Simulation summary

[r²SCAN+rVV10, at 0 K, by one route] TmAg2AsS4 (P2): spontaneous polarization Ps = 47.0 μC/cm²
[r2SCAN] zinc beryllium nitride ZnBe2N2 (I4/mmm): crystallographic density Dx = 3.68 g/cm3, cohesive energy (E_coh) = 4.53 eV atom⁻¹
[an independent-particle absorption spectrum (r²SCAN+rVV10, shifted to HSE06's gap)] barium mercury arsenide Ba2HgAs2 (Cmc21): absorption onset (α = 1 μm⁻¹) = 0.85 eV, independent-particle electronic dielectric constant = 11.38, variation of the optical absorption onset with polarisation = 0.15 eV, Δn at 1310 nm = 0.401, real part of the complex refractive index at 1310 nm = 3.65, calculated optical absorption edge minus bandgap = 0.20 eV
[r²SCAN+rVV10] HgGeTe5 (I-4): formation energy = -0.04 eV atom⁻¹
[r2SCAN] Li3(N3)Br2 (C2/m): calculated smallest direct band-gap energy Eg,dir = 4.98 eV
[HSE06] La2Cu2O2SeS (P4mm): calculated smallest direct band-gap energy Eg,dir = 2.82 eV, crystallographic density Dx = 6.45 g/cm3, E_hull (compound itself excluded from the hull) = 1 meV per atom
[PBEsol] intermetallic Ca2MgCd3 (P63/mmc): formation energy = -0.32 eV atom⁻¹
[r2SCAN] RuB2 (R-3m): net magnetic moment μ = 0.00 Bohr magnetons per atom
[r2SCAN] KNa2B3O6 (Cc): crystallographic density Dx = 2.46 g/cm3, E_hull (compound itself excluded from the hull) = 16 meV per atom, cohesive energy (E_coh) = 5.65 eV atom⁻¹
[rev-vdW-DF2] ZrGeTe (P4/nmm): mean atomic volume = 21.7 A^3/atom [experiment: volume 21.42 Å³/atom (diffraction)]
[anisotropic Eliashberg theory in PBEsol] Na2AuPb (F-43m): Tc (aniso. Eliashberg) = 0.4 K
[HSE06] Bi2(IO3)3(IO4) (P212121): calculated smallest direct band-gap energy Eg,dir = 4.46 eV
[r2SCAN] TaBeB (P63/mmc): mean atomic volume = 9.9 A^3/atom
[r²SCAN, for the best-conducting or the mean polarisation] intermetallic BaAu2Ga2 (I4/mmm) (remark: above a zero of ε1 at 4.70 eV that is too damped to count): lowest plasmon energy (best-conducting or mean polarization) = 11.29 eV
[r²SCAN+rVV10] Ca2SnAsBr5 (P3m1): formation energy = -1.64 eV atom⁻¹
[r2SCAN] Cu3ZnS8 (R-3): minimum ħω_p over polarizations = 3.32 eV, flat-surface absorptance averaged over the solar spectrum = 61 %, quasi-static Q_LSPR (−ε1/ε2) at 633 nm = 0.00, reflectance at 633 nm = 9 %, daylight transmittance at a film thickness of 10 nm = 82 %, difference in %R between polarizations (λ = 633 nm) = 3 points
[r2SCAN] rubidium lithium hafnium telluride RbLiHfTe3 (Cmcm) (remark: without LO-TO splitting): highest optical phonon frequency at Γ = 386 cm⁻¹
[HSE06] Li8GeO6 (P31m): formation energy = -1.92 eV atom⁻¹
[r²SCAN+rVV10] Th3Si3Br2 (C2/m): transport spin polarisation Pt (negative for minority spin) = 0.0 %, Fermi velocity (RMS average) = 3.57 10⁵ m/s, smallest unscreened plasma frequency for any polarisation direction = 0.96 eV, ρλ figure of merit = 35.7 10⁻¹⁶ Ω m², resistivity–mean free path product along the most favorable axis = 19.7 10⁻¹⁶ Ω m², ρλ along the worst axis = 151.5 10⁻¹⁶ Ω m²
[r2SCAN] intermetallic Nb6GaPb (Pm-3): crystallographic density Dx = 9.51 g/cm3, E_hull (compound itself excluded from the hull) = 57 meV per atom, cohesive energy (E_coh) = 5.61 eV atom⁻¹, N(EF) = 1.11 per eV per atom
[r2SCAN] Si17N21 (C2/m): electron band mass = 1.02 m0
[r2SCAN] BeGa2Se4 (I-42m): crystallographic density Dx = 4.90 g/cm3, E_hull (compound itself excluded from the hull) = -10 meV per atom, cohesive energy (E_coh) = 3.58 eV atom⁻¹
[r2SCAN] B20 CoSi: transport spin polarisation Pt (negative for minority spin) = 0.0 %
[r2SCAN] TlHClF (Ima2): static εr = 13.6
[HSE06] FePS (P21/c): calculated energy band gap = 1.67 eV [experiment: band gap 0.25 eV (arsenopyrite type, ceramic, thermal gap, from resistivity above 500 K, resistivity vs temperature)]
[r²SCAN+rVV10] Sr2Zn2SbAs3 (Imm2): crystallographic density Dx = 5.70 g/cm3, cohesive energy (E_coh) = 3.22 eV atom⁻¹, N(EF) = 0.023 per eV per atom
[linear response in PBEsol] intermetallic Li2IrSn (F-43m): electron-phonon coupling constant λ = 0.35
[r²SCAN, of the electrons alone, at long wavelengths] CsLuF4 (Cmcm): refr. index = 1.447, Δn = 0.013
[r2SCAN] La2AlO3N (I4mm) (remark: without LO-TO splitting): highest optical phonon frequency at Γ = 643 cm⁻¹
[PBE] C15 NaPt2: formation energy = -0.36 eV atom⁻¹
[the Bethe-Salpeter equation (on r²SCAN's bands)] potassium titanium tin oxide K2Ti2Sn2O7 (P-3m1): BSE binding energy of the lowest singlet exciton = 0.492 eV, energy offset ΔE of the lowest optically bright exciton from the lowest singlet state = 0.000 meV, energy of the first non-dark singlet exciton relative to the lowest singlet = 0.000 meV, total oscillator strength of the first bright excitonic transition = 2.40 per nm³, oscillator strength of the first bright exciton along its strongest polarization direction = 3.6 per nm³, E(S1) − E(T1) = 192.9 meV
[r²SCAN+rVV10] calcium gallium bromide CaGaBr (P-3m1): net magnetic moment μ = 0.00 Bohr magnetons per atom